Computed values

GaSe, two-dimensional (2D) nanosheet, two layers, parallel, Se over a hollow | PBE+D3(BJ) | electron affinity χ: 3.96 eV
PtNiCu in P3m1 | PET-OMat-S (machine-learned potential) | formation energy from the elements: -0.03 eV per atom
Pd2Fe2CoPtNi2 in Pmmm, 1 + 1 superlattice | EAM (force field) | mean atomic volume: 12.6 A^3/atom
2H-BaMnO3 in P63/mmc | r²SCAN (remark: not the ground state) | formation energy from the elements: -2.62 eV per atom
WSeTe, two-dimensional (2D) nanosheet, two layers, turned 180°, Se over a hollow | DFT-LDA | calculated band gap: 0.98 eV
IrPt in R-3m, 2 + 2 superlattice | GGA-PBEsol | calculated density: 22.09 g/cm^3 | mean nearest-neighbor separation: 2.696 Å | unit-cell parameter a: 2.741 Å | unit-cell parameter c: 26.84 Å | mean separation ⟨d⟩ between platinum and its 12 closest neighbors: 2.760 Å | mean separation ⟨d⟩ between iridium and its 12 closest neighbors: 2.721 Å
orthorhombic SiS2 | PBE+D3(BJ) | calculated density: 2.161 g/cm^3 | mean nearest-neighbor separation: 2.145 Å | unit-cell parameter a: 5.386 Å | b lattice parameter: 9.512 Å | unit-cell parameter c: 5.532 Å | mean separation ⟨d⟩ between sulfur and its 2 closest neighbors: 2.145 Å; vs measured: density = 2020 kg/m³ (298 K), a = 5.564 Å (structure determination, on the paper's own axes)
Y2Ir2MgAl in Pmma, 2 + 2 superlattice | GGA-PBEsol | mean separation ⟨d⟩ between magnesium and its 6 closest neighbors: 2.702 Å
Al2PbGeI2, two-dimensional (2D) nanosheet, two layers, parallel, I over I | DFT-LDA | density of states within about 0.2 eV of the Fermi energy: 0.341 states/eV per atom
BaSrPt2As2 in P-3m1, 1 + 1 superlattice | GGA-PBEsol | density of states within about 0.4 eV of the Fermi energy: 0.551 states/eV per atom
GeSb2Se4, two-dimensional (2D) nanosheet, two layers, turned 180°, Se over Sb | r2SCAN+rVV10 (remark: doubtful) | work function Φ: 4.46 eV
GeSSe, two-dimensional (2D) nanosheet, two layers, turned 180°, Se over S | HSE03 (remark: doubtful: the step to a band edge, which was taken from another method's bands, may not hold here) | VBM depth below vacuum: 6.20 eV
TaC in P63mc | GGA-PBEsol | unit-cell parameter a: 3.399 Å | unit-cell parameter c: 10.99 Å | calculated density: 11.65 g/cm^3 | mean nearest-neighbor separation: 2.065 Å | mean separation ⟨d⟩ between tantalum and its 4 closest neighbors: 2.075 Å; vs measured: TaC (NaCl type, Fm-3m): density = 14.5 g/cm³ (X-ray density)
InS, sheet, two layers, parallel, S over S | PBE+D3(BJ) | unit-cell parameter a: 3.867 Å | mean nearest-neighbor separation: 2.534 Å | thickness between the outermost atoms: 14.00 Å | center-to-center interlayer distance: 8.809 Å
cubic HfO2 in Fm-3m | GGA-PBE | hole effective mass (harmonic mean over directions): 0.716 mₑ
InGaS2, sheet | HSE06@PBE (remark: doubtful) | VBM depth below vacuum: 7.03 eV
In2GaAlAs2P2 in Pmm2, 2 + 2 superlattice | DFT-LDA | calculated density: 4.763 g/cm^3 | mean nearest-neighbor separation: 2.438 Å | unit-cell parameter a: 4.043 Å | b lattice parameter: 8.091 Å | unit-cell parameter c: 11.47 Å | mean separation ⟨d⟩ between arsenic and its 4 closest neighbors: 2.509 Å
SnSiO4 in F-43m | DFT-LDA (remark: doubtful) | hole effective mass (harmonic mean over directions): 2.176 mₑ
MoTeSe in R3m | PBE+D3(BJ) | effective mass of electrons: 0.53 mₑ
TaNbPSbS2 in Cm, 1 + 1 superlattice | PET-OMAD-S (machine-learned potential) | compression modulus: 90 GPa
Nb2CO in R-3m | r²SCAN (remark: doubtful: it includes the strain energy of another functional's geometry) | formation energy from the elements: -1.35 eV per atom
Co2PdPtNi2 in P3m1, 2 + 2 superlattice | GGA-PBEsol | density of states within about 0.4 eV of the Fermi energy: 1.195 states/eV per atom | spin polarization near the Fermi level: -64.46 % | largest single-site spin moment (m_max): 1.816 μ_B
GaSb, two-dimensional (2D) nanosheet, two layers, parallel, Sb over Sb | r2SCAN+D3(BJ) | unit-cell parameter a: 3.483 Å | mean nearest-neighbor separation: 2.750 Å | thickness between the outermost atoms: 15.27 Å | center-to-center interlayer distance: 9.547 Å
Co2Pd2BiSbAs2 in Pmm2, 1 + 1 superlattice | r²SCAN | calculated band gap: 0.00 eV